Calculated properties

[GGA-PBEsol] anti-CdCl2-type Cs₂O, biaxially strained by -2.4% in the (0001) plane (remark: without LO-TO splitting): highest Γ-point phonon frequency = 307 cm⁻¹
[PET-OMat-S+D3(BJ) (machine-learned potential)] TeZn (F-43m) (remark: without LO-TO splitting): highest Γ-point phonon frequency = 179 cm⁻¹; vs observed: highest zone-centre phonon = 177 cm⁻¹ (zinc blende, single crystal, 300 K, off-resonance Raman)